Calculated properties

We ran PET-OMat-S (machine-learned potential) on the tantalum niobium platinum silicide TaNb₃Pt₄Si₄ (Pm, monoclinic) and found that its bulk modulus K is 215 GPa.
When Ni8N (Fm-3m) is calculated with PBEsol, the bulk modulus K is 231 GPa.
When barium monoaluminate (Ama2, orthorhombic) is calculated with r2SCAN, the bulk modulus K is 92 GPa.
We ran PBEsol on the Nb-Ru-Cu compound Nb₃Ru₄Cu (I4/mmm, tetragonal) and found that its bulk modulus K is 252 GPa.
We ran PET-OMat-S (machine-learned potential) on the Y-Au-Zn compound Y₃AuZn₂ (P4/mmm, tetragonal) and found that its bulk modulus K is 64 GPa.
When Mn2Fe2Co (R3m) is calculated with PBEsol, the bulk modulus K is 310 GPa.
We ran EAM (force field) on the Zr-Fe compound Zr₆Fe₇ (R3̄m, rhombohedral) and found that its bulk modulus K is 177 GPa.
We ran PET-MAD-S 1.6 (machine-learned potential) on LaZrAs (P4/nmm) and found that its bulk modulus K is 63 GPa.
When the W-Ru-Ni compound WRuNi₂ (P4/mmm, tetragonal) is calculated with PBEsol, the bulk modulus K is 293 GPa.
We ran EAM (force field) on the Fe-Pd-Ni compound FePdNi (I4mm, tetragonal) and found that its bulk modulus K is 149 GPa.
We ran PET-MAD-S 1.6 (machine-learned potential) on the tantalum niobium nitride Ta₃Nb₄N₇ (Amm2, orthorhombic) and found that its bulk modulus K is 271 GPa.
We ran PET-MAD-S 1.6 (machine-learned potential) on the La-Rh-Sn compound LaRhSn₃ (I4mm, tetragonal) and found that its bulk modulus K is 72 GPa.
When the Y-Ni-Zn compound Y₂NiZn (P4/mmm, tetragonal) is calculated with SevenNet-0 (machine-learned potential), the bulk modulus K is 64 GPa.
We ran PBEsol on the scandium titanium vanadium oxide Sc₂TiVO₆ (R3, rhombohedral) (remark: not the ground state) and found that its bulk modulus K is 199 GPa.
When Al₅Ga₃N₄P₄ (P1, triclinic) is calculated with PET-MAD-S 1.6 (machine-learned potential), the bulk modulus K is 123 GPa.
We ran EAM (force field) on the Ti-Al-Cu compound TiAl₃Cu (Cm, monoclinic) and found that its bulk modulus K is 77 GPa.
When the La-Ir-Pd compound LaIrPd (Imma, orthorhombic) is calculated with r2SCAN, the bulk modulus K is 149 GPa.
When MgCu₂SiS₂Se₂ (Fmm2, orthorhombic) is calculated with r2SCAN, the bulk modulus K is 73 GPa.
When the barium ruthenium oxide Ba₄Ru₃O₁₀ (Cmce, orthorhombic) is calculated with MACE-MPA-0 (machine-learned potential), the bulk modulus K is 88 GPa. In the lab, it shows a bulk modulus of 113.3 GPa (X-ray diffraction to 5.4 GPa).
We ran PET-OMat-S (machine-learned potential) on Ni8Si7Ge (R3) and found that its bulk modulus K is 172 GPa.
When NbMoGe4 (C2/m) is calculated with PET-MAD-S 1.6 (machine-learned potential), the bulk modulus K is 143 GPa.
We ran EAM (force field) on the W-Mo compound W₈Mo (I4/mmm, tetragonal) and found that its bulk modulus K is 301 GPa.
We ran PBEsol on InGaAl2P2SbAs (Cm) and found that its bulk modulus K is 66 GPa.
When Hf5TiPdSb (Pmm2) is calculated with PET-OMat-S (machine-learned potential), the bulk modulus K is 114 GPa.